Calculated properties

Formula, Symmetry, System, experiment, Theory, Remark, Conduction band minimum below the vacuum level [eV]
Sb2Te3, -, sheet, -, HSE06+D3(BJ), -, 3.9
GeSi3 (1 0 0) surface, C2/m, H-terminated 12.7 Å slab, -, HSE06@PBE, -, 3.6
GaAlNP (11-20) surface, P3m1, 7.1 Å thick film, -, HSE06 hybrid DFT, -, 3.9
orthorhombic calcium dichloride (0 0 1) surface, Pnnm, 4.1 Å thick film, -, optB88-vdW, -, 2.2
rutile-type silicon(IV) oxide (1 0 0) surface, -, 6.3 Å thick film, SiO2 (phase not stated): electron affinity = 0.9 eV, HSE06@PBE, -, 3.5
zinc-blende cadmium(II) telluride (1 1 0) surface, F-43m, 13.8 Å thick film, "CdTe (zinc blende, F-43m): electron affinity = 4.28 eV (300 K)", DFT (PBE), -, 3.9
Sb2Se3, Pnma, "sheet, 1 layer", Sb2Se3 (Pnma): electron affinity = 4.15 eV, RPBE+D3, -, 4.0
Pb2SnS2Te (11-20) surface, P3m1, 8.7 Å thick film, -, DFT (PBEsol), -, 3.4
PbCdTe2 (11-20) surface, R-3m, 6.6 Å thick film, -, DFT (PBE), -, 4.4
indium(II) telluride, -, 2D slab, -, HSE06@PBE, -, 3.5
Ge2SSe, P21/m, "sheet, 1 layer", -, LAK, -, 3.0
hafnium zirconate (0 1 0) surface, Pmmn, 7.2 Å thick film, -, DFT (PBE), -, 2.4
titanium orthosilicate (1 0 0) surface, Cmmm, 15.6 Å thick film, -, DFT (PBEsol), -, 6.6
GeSi3C, Cm, "(010) surface, 3.5 Å film", -, r2SCAN meta-GGA, -, 4.3
3R-MoS2, R3m, "sheet, 2 layers", MoS2 (P63/mmc): electron affinity = 4 eV, DFT-LDA, doubtful, 4.4
Sn2Ge2C, Cm, "(010) surface, 7.9 Å film", -, r2SCAN meta-GGA, -, 4.3
NaBeAs (11-20) surface, P6_3/mmc, 3.8 Å thick film, -, HSEsol, -, 2.3
Cd2SSe (1 0 0) surface, Pmn2_1, 8.4 Å thick film, -, DFT (PBEsol), -, 4.3
Li2HCl (11-20) surface, R-3m, 15.0 Å thick film, -, DFT (PBEsol), -, 1.8
boron nitride, Fmm2, "2D slab, 2 monolayers", "BN (cubic, F-43m): electron affinity = -0.3 eV", HSE06@PBE, -, 1.1
WMoSe2Te2, Pm, "sheet, 1 layer", -, PBE+D3(BJ), -, 3.6
zinc-blende ZnS (1 1 0) surface, -, 7.6 Å thick film, "electron affinity = 3.8 eV ((110) face, photoemission ionisation energy minus band gap)", DFT (PBEsol), -, 3.6
beta-trigermanium tetranitride (0001) surface, -, 4.7 Å thick film, -, DFT (PBEsol), -, 5.8
boron monoarsenide, P6_3/mmc, "2D slab, 3 monolayers", -, HSE06 hybrid DFT, -, 4.8